Task: estimate the LDA (VWN) result for CsPdBr3 (C2/c).
Answer: computed lowest direct bandgap 0.877 eV

Task: estimate the sX-LDA result for a (11-20) slab of ordered Mg0.5Cd0.5S0.75Te0.25 (P3m1) (film thickness 6.3 Å).
Answer: computed lowest direct bandgap 2.387 eV

Task: estimate the HISS result for a two-dimensional structure of ScBr2I (C2/m) (2L).
Answer: computed lowest direct bandgap 4.363 eV

Task: estimate the HSEsol result for a (100) slab of ordered Mg0.2Hg0.4Zn0.4Te (I-4m2) (film thickness 8.9 Å).
Answer: computed lowest direct bandgap 1.711 eV

Q: What does GW (G0W0 from r²SCAN) give for Rb2TeO2F4 (C2/m)?
A: The computed lowest direct bandgap is 7.015 eV.

Task: estimate the optB88-vdW result for a (100) slab of ordered Hg0.6Zn0.4Te (Imm2) (film thickness 4.5 Å).
Answer: computed lowest direct bandgap 1.893 eV

Q: What does r²SCAN-L give for KLi2AcBi2 (P-3m1)?
A: The computed lowest direct bandgap is 1.184 eV.

Q: What does HISS give for B4P2AsSb (R3m)?
A: The computed lowest direct bandgap is 2.710 eV and the hole conductivity effective mass (directional harmonic mean) is 0.284 m_0.

Q: What does DFT-HSE06 give for a (010) slab of Zn3SeTe2 (Cc) (film thickness 12.6 Å)?
A: The computed lowest direct bandgap is 2.430 eV.

Task: estimate the vdW-DF-cx result for PtTeCl2 (P-1).
Answer: computed lowest direct bandgap 1.092 eV

Q: What does HSE12 give for a (11-20) slab of RbCaCO3F (P-6m2) (film thickness 7.7 Å)?
A: The computed lowest direct bandgap is 5.706 eV.

Q: What does DFT-PBEsol give for K2PtAs2 (Cmcm) (remark: doubtful: the gap is so narrow that the bands may be crossed or inverted)?
A: The computed lowest direct bandgap is 0.054 eV.

Task: estimate the HISS result for a (10-10) slab of AcOH (R-3m) (film thickness 3.6 Å).
Answer: computed lowest direct bandgap 4.343 eV

Task: estimate the DFT-HSE06 result for a (100) slab of Cu2SnS3 (dicopper tin trisulfide) (Cmc2_1) (film thickness 5.7 Å).
Answer: computed lowest direct bandgap 2.083 eV

Task: estimate the HSE12 result for a (11-20) slab of ordered Hg0.4Zn0.6Se0.6Te0.4 (R3m) (film thickness 6.3 Å).
Answer: computed lowest direct bandgap 2.295 eV

Q: What does DFT-HSE06 give for a (010) slab of HgZn2SSe2 (Imm2) (film thickness 8.1 Å)?
A: The computed lowest direct bandgap is 1.911 eV.

Measurements on Na3Bi (6-layer polytype, P63/mmc) find a band gap of 0.07 eV (film, 4 layers, 4.5 K, scanning tunnelling spectroscopy).
Task: estimate the DFT-HSE06 result for Na3Bi (P-3c1).
Answer: computed lowest direct bandgap 0.186 eV

Task: estimate the DFT-HSE06 result for the (100) surface of MgHg4Se5 (I-4m2) (4.3 Å film).
Answer: computed lowest direct bandgap 2.061 eV

Task: estimate the DFT-HSE06 result for a (100) slab of ordered In0.5Al0.5Se (P-1) (film thickness 14.8 Å).
Answer: computed lowest direct bandgap 1.819 eV

Q: What does DFT-PBEsol give for a (110) slab of SrPb2F6 (Immm) (film thickness 10.1 Å)?
A: The computed lowest direct bandgap is 4.523 eV.

Q: What does DFT-HSE06 give for the (001) surface of Sr2Sn (Pnma) (15.0 Å film)?
A: The computed lowest direct bandgap is 0.419 eV.

Experiment gives bulk Cu2CdGeSe4 (tetragonal stannite, I-42m) a band gap of 1.2 eV (single crystal, 300 K, optical absorption).
Task: estimate the DFT-r2SCAN result for the (100) surface of stannite Cu2CdGeSe4 (I-42m) (5.7 Å film).
Answer: computed lowest direct bandgap 1.013 eV

Task: estimate the HSE12s result for a (100) slab of RbBaBr3 (Pmmn) (film thickness 12.2 Å).
Answer: computed lowest direct bandgap 5.091 eV

Q: What does DFT-HSE06 give for a (11-20) slab of ordered Cd0.5Hg0.5Te (P3m1) (film thickness 6.9 Å)?
A: The computed lowest direct bandgap is 2.103 eV.

Task: estimate the DFT-HSE06 result for a (100) slab of RbSr2BiO5 (Immm) (film thickness 6.3 Å).
Answer: computed lowest direct bandgap 2.551 eV

Task: estimate the DFT-HSE06 result for Mg2HfO4 (C2/m).
Answer: computed lowest direct bandgap 5.485 eV

Q: What does N12 give for a (010) slab of Ca2ZnNAs (P2_1/m) (film thickness 5.7 Å)?
A: The computed lowest direct bandgap is 0.986 eV.

Task: estimate the N12-SX result for a (100) slab of Cs2PbF2Cl2 (I4/mmm) (film thickness 7.3 Å).
Answer: computed lowest direct bandgap 4.757 eV

When bulk OsP4 (h, triclinic, P-1) is measured, the band gap is 0.6 eV (powder, 450 to 500 K, thermal gap, twice the resistivity activation energy, resistivity vs temperature).
Q: What does DFT-HSE06 give for a (010) slab of α-osmium tetraphosphide (P2_1/c) (film thickness 4.7 Å)?
A: The computed lowest direct bandgap is 0.877 eV.

Q: What does HSEsol give for a (11-20) slab of Ca4MgTe5 (R-3m) (film thickness 4.4 Å)?
A: The computed lowest direct bandgap is 2.850 eV.

Q: What does DFT-HSE06 give for a (110) slab of Rb2PdCl3I (Amm2) (film thickness 8.2 Å)?
A: The computed lowest direct bandgap is 2.691 eV.

Q: What does DFT-r2SCAN give for a (110) slab of CdZn2O3 (I4/mmm) (film thickness 6.7 Å)?
A: The computed lowest direct bandgap is 1.413 eV.